Calculated properties

AlGaTe2 [Cm], +3% biaxial strain in the (001) plane, other dimensions held by r²SCAN+D3(BJ) (remark: doubtful) → average electron effective mass 0.30 m_0
B2O3-I, uniaxial strain ∥ [0001]: -3% by GGA-PBEsol → average electron effective mass 1.66 m_0
rhombohedral ZnHfO3 [R-3] by WC → average electron effective mass 0.39 m_0
cubic LiVRhTl [F-43m], in the LiTaRhTl lattice by GGA-PBEsol → average electron effective mass 0.61 m_0
trigonal IrSF [P3m1] by SCAN+rVV10 (remark: doubtful) → average electron effective mass 1.22 m_0
triclinic C6H5BrN2 [P-1], under 2 GPa by LDA (remark: doubtful) → average electron effective mass 4.03 m_0
cubic LiAlC4N4 [P-43m] by r²SCAN → average electron effective mass 1.92 m_0
orthorhombic V2MoO8 [Cmm2], uniaxial strain ∥ [100]: +1.5% by TASK → average electron effective mass 0.97 m_0
HfO2 [P42/nmc] by TASK → average electron effective mass 0.86 m_0
tetragonal Ba2SeH2 [I4/mmm], +1.6% [100] uniaxial strain, lateral dimensions fixed by WC → average electron effective mass 0.43 m_0
monoclinic YCuSTe [P21/c], +0.75% shear deformation between [010] and [100] by GGA-PBEsol → average electron effective mass 0.32 m_0
rhombohedral Pb3SnSeTe3 [R3m] by LDA (remark: doubtful: the gap is so narrow that the bands may be inverted) → average electron effective mass 0.11 m_0
wurtzite InP, +2.25% shear deformation between [0001] and [1-100] by GGA-PBEsol → average electron effective mass 0.05 m_0; vs experiment: InP (P63mc): electron mass = 0.078 m_e (nanostructure, along c, magneto-photoluminescence up to 29 T)
monoclinic V2OH2F2 [C2/c] by r²SCAN (remark: doubtful) → average electron effective mass 4.46 m_0
C12H12CrO6 [R3] by HSE06+D3(BJ) (remark: doubtful: the result may have an error that comes from the set-up or the analysis) → average electron effective mass 3.93 m_0
orthorhombic ZnGeN2 [Pna21] by mBJ → average electron effective mass 0.25 m_0
RbAlSe2O8 [P-3m1], at 12 GPa by TASK → average electron effective mass 0.61 m_0
tetragonal FeGa3 [P42/mnm], uniaxial strain ∥ [100]: +1.5% by r²SCAN → average electron effective mass 0.98 m_0
rhombohedral KTlC2O6 [R-3] by HSE06 (remark: doubtful) → average electron effective mass 0.95 m_0
orthorhombic GeS [Pnma], +5.4% shear strain between [100] and [010] by optB88-vdW (remark: doubtful: the differences between the cells may be largely numerical noise or rounding) → average electron effective mass 0.29 m_0
CH8N4O4S [P-1], at 2 GPa by rVV10 (remark: doubtful) → average electron effective mass 4.33 m_0
tetragonal CdTe [P42/mnm], +3.38% shear deformation between [001] and [110] by HSE06 → average electron effective mass 0.11 m_0; vs experiment: unstrained CdTe (zincblende, F-43m): electron mass = 0.1 m_e
orthorhombic C14H8N2Se3 [Pca21], under 4 GPa by HSE06+D3 → average electron effective mass 2.18 m_0
orthorhombic ordered MgSe0.125Te0.875 [Fmm2], +0.75% (100) biaxial strain by HSE06 → average electron effective mass 0.19 m_0
monoclinic MgSn2Se3 [C2/m], C2/m ordering by vdW-DF-cx → average electron effective mass 0.22 m_0
monoclinic La2YCu3O6 [C2/m], +1.5% (001) biaxial strain by GGA-PBEsol (remark: doubtful) → average electron effective mass 0.73 m_0
Sr2CdO3 [I4/mmm] by GGA-PBEsol → average electron effective mass 0.31 m_0
monoclinic Sr3Ca3HfO8 [C2/m] by GGA-PBEsol → average electron effective mass 0.67 m_0
trigonal RhC6N6H3 [P-31m], (0001)-plane biaxial strain: +2.4%, cell clamped out of plane by HSE06 → average electron effective mass 2.11 m_0
cubic Li4HF3 [Pm-3m], uniaxial strain ∥ [111]: -0.75% by LDA (remark: doubtful) → average electron effective mass 1.32 m_0
hexagonal La2O3, +1.2% shear deformation between [0001] and [1-100] by TASK (remark: doubtful) → average electron effective mass 1.51 m_0
monoclinic C2H5F6N2As [P21/c] by HSE06+D3 → average electron effective mass 1.13 m_0